First-principles data

## TiPtRhZn (space group I-4m2)
HISS+SOC results
computed band gap: 0.0 eV

## B1 SrSe
AM05 results
volume: 30 Å³ per atom
lab value: volume = 30.23 Å³/atom (diffraction)